Simulation summary

Within GW (G0W0 from PBE), ZnSe is found to have a calculated minimum direct band gap of 2.292 eV. Measurements on ZnSe (F-43m) find a band gap of 2.8 eV (cubic). Within GW (G0W0 from PBE), ordered Sn0.5Si0.5O2 [#65] (-0.5% (001) biaxial strain) is found to have a calculated minimum direct band gap of 4.288 eV. Within HSE06@PBE, AlGa2N3 [#42] is found to have a calculated minimum direct band gap of 2.945 eV. Experimentally, AlGa2N3 (alloy, P63mc) has a band gap of 4.09 eV (film, photoluminescence peak). Within vdW-DF-cx, Sc3AlN4 [C2/m] (-2.4% biaxial strain in the (001) plane, other dimensions held) (remark: doubtful: the gap is so narrow that the bands may be crossed or inverted) is found to have a calculated minimum direct band gap of 1.372 eV. Within DFT-PBEsol, ordered Mg0.1Cd0.1Zn0.8O [#156] (uniaxial strain ε = +1% along [1-100]) is found to have a calculated minimum direct band gap of 0.238 eV. AlBN2 [#115] was studied in GW (G0W0 from PBEsol), where its calculated minimum direct band gap equals 4.561 eV. Within GW (G0W0 from PBE), ordered Ge0.5Si0.5O2 [#14] (uniaxial strain ε = +2% along [001]) is found to have a calculated minimum direct band gap of 4.909 eV. ordered Mg0.5Zn0.5O [#156] (+0.5% (0001) biaxial strain) was studied in HSE06@PBE, where its calculated minimum direct band gap equals 3.700 eV. In the lab, Mg0.5Zn0.5O (alloy, P63mc) shows a band gap of 4.5 eV (film). Within PBE0@PBE, LiOH [#129] (uniaxial strain ε = -0.8% along [110]) is found to have a calculated minimum direct band gap of 6.937 eV. Within DFT (LDA), ordered AlAs0.25P0.75 [#215] is found to have a calculated minimum direct band gap of 1.134 eV. Within DFT-PBE, ordered ZnS0.5Se0.5 [#160] is found to have a calculated minimum direct band gap of 1.365 eV. luzonite-type In3GaAs4 [P-43m] was studied in DFT-HSE06, where its calculated minimum direct band gap equals 0.580 eV. Measurements on In3GaAs4 (alloy, F-43m) find a band gap of 0.57 eV (13 K, photoluminescence). An atomically thin sheet of ordered Sn0.5Ge0.5Bi2Te4 (under an in-plane biaxial strain of +2.4%) was studied in DFT-PBEsol, where its calculated minimum direct band gap equals 0.846 eV. rock-salt CsBr [Fm-3m] was studied in GW (G0W0 from LDA), where its calculated minimum direct band gap equals 6.596 eV. In the lab, CsBr (CsCl type, Pm-3m) shows a band gap of 7.3 eV (mostly low-temperature values). YScGaN3 [#156] (in the YScAlN3 lattice) was studied in DFT-HSE06, where its calculated minimum direct band gap equals 2.864 eV. ordered Al0.5In0.5GaO3 [#146] was studied in WC, where its calculated minimum direct band gap equals 2.700 eV. HfSnGeSi3N8 [#6] (under 4.5 GPa pressure) was studied in DFT-PBE, where its calculated minimum direct band gap equals 2.058 eV. Within DFT-r2SCAN, chalcopyrite CuGaSe2 is found to have a calculated minimum direct band gap of 0.720 eV. Experiment gives it a band gap of 1.68 eV (chalcopyrite, 300 K). Within PBE+D2, Zn2As3I [#15] (uniaxial strain ε = +1.5% along [010]) is found to have a calculated minimum direct band gap of 1.157 eV. Within DFT-PBEsol, ordered InP0.5As0.5 [#156] (uniaxial strain ε = -1.5% along [0001]) is found to have a calculated minimum direct band gap of 0.154 eV. NbVO5 [Cm] (at 16 GPa) was studied in B3LYP, where its calculated minimum direct band gap equals 3.724 eV. Y4AsO4Cl [#12] was studied in DFT-PBE, where its calculated minimum direct band gap equals 0.426 eV. ordered Ga0.5Al0.5N [#156] (+1% (0001) biaxial strain) was studied in GW (G0W0 from PBE), where its calculated minimum direct band gap equals 4.219 eV. CsKH6PbO6 [#146] was studied in DFT-PBEsol, where its calculated minimum direct band gap equals 2.207 eV. ordered Ga0.25Al0.75P0.5As0.5 [#25] was studied in MS2, where its calculated minimum direct band gap equals 1.809 eV. diamond cubic Si [Fd-3m] was studied in rVV10, where its calculated minimum direct band gap equals 2.597 eV. In experiments on it, the smallest direct gap is 3.4 eV (298 K, at Γ). zinc-blende GaN [#216] was studied in DFT-HSE06, where its calculated minimum direct band gap equals 2.756 eV. Experimentally, GaN (F-43m) has a band gap of 3.3 eV (cubic). ScCu3Se3 [R-3] (+1.5% biaxial strain in the (0001) plane) was studied in DFT-PBEsol, where its calculated minimum direct band gap equals 0.950 eV. Within optB88-vdW, LiCuIn2Te4 [#82] (biaxially strained by +3% in the (001) plane, cell otherwise fixed) is found to have a calculated minimum direct band gap of 0.512 eV. gamma-WO3 was studied in DFT-r2SCAN, where its calculated minimum direct band gap equals 1.932 eV. Experimentally, WO3 (P21/c) has a smallest direct gap of 3.5 eV (direct optical gap, photoelectrochemical). Within DFT-HSE06, Ba2CaWO6 [#87] is found to have a calculated minimum direct band gap of 4.276 eV. As measured, Ba2CaWO6 (I4/m) has a band gap of 3.6 eV (powder, diffuse reflectance). Within GW (G0W0 from PBE), HfO2 [P42/nmc] (-1.6% biaxial strain in the (001) plane) is found to have a calculated minimum direct band gap of 6.437 eV. As measured, unstrained HfO2 (monoclinic, P21/c) has a smallest direct gap of 5.61 eV (powder, 300 K, diffuse reflectance).